[r2SCAN] orthorhombic perovskite barium hafnium sulfide: enthalpy of formation = -2.14 eV per atom
[r2SCAN+U] NiMnUO6 (P312): enthalpy of formation = -2.17 eV per atom
[PBE] lithium thioantimonate(III) (Li3SbS3) (R3c): enthalpy of formation = -0.96 eV per atom
[HSE06] sodium manganese(III) oxide (NaMnO2) (I41/amd): enthalpy of formation = -1.86 eV per atom
[r2SCAN+rVV10] AuO (C2/m): enthalpy of formation = -0.08 eV per atom
[r2SCAN+rVV10] TiCCl6F2 (P-1): enthalpy of formation = -1.51 eV per atom
[r2SCAN+rVV10] Cs2MgNiCl6 (P-3m1): enthalpy of formation = -2.02 eV per atom
[r2SCAN] Ca2LuN2 (P63/mmc): enthalpy of formation = -1.33 eV per atom
[r2SCAN] Co5Ga4Ge3 (R-3m): enthalpy of formation = -0.12 eV per atom
[PBE] phosphoryl nitride (PON) (C2): enthalpy of formation = -1.08 eV per atom [expt.: PON (alloy, I-42d): formation enthalpy -371.7 kJ/mol (298 K, high-temperature solution calorimetry in sodium molybdate melt)]
[r2SCAN] Y2HgS4 (Fd-3m): enthalpy of formation = -1.77 eV per atom
[r2SCAN] CdI2-type manganese(IV) oxide: enthalpy of formation = -1.94 eV per atom [expt.: MnO2 (pyrolusite, P42/mnm): formation enthalpy -124.2 kcal/mol (298 K)]
[PBE] KMnI4 (R-3): enthalpy of formation = -0.68 eV per atom
[r2SCAN+U+rVV10] Cr(OH)2F·H2O (P21): enthalpy of formation = -1.60 eV per atom
[r2SCAN] rubidium silicofluoride (Rb2SiF6) (P63mc): enthalpy of formation = -3.42 eV per atom [expt.: Rb2SiF6 (Fm-3m): formation enthalpy -2838 kJ/mol, or -3.268 eV/atom (single crystal, 298 K)]
[r2SCAN+rVV10] Bi8B27O36F9 (P1), non-spin-polarized: enthalpy of formation = -2.34 eV per atom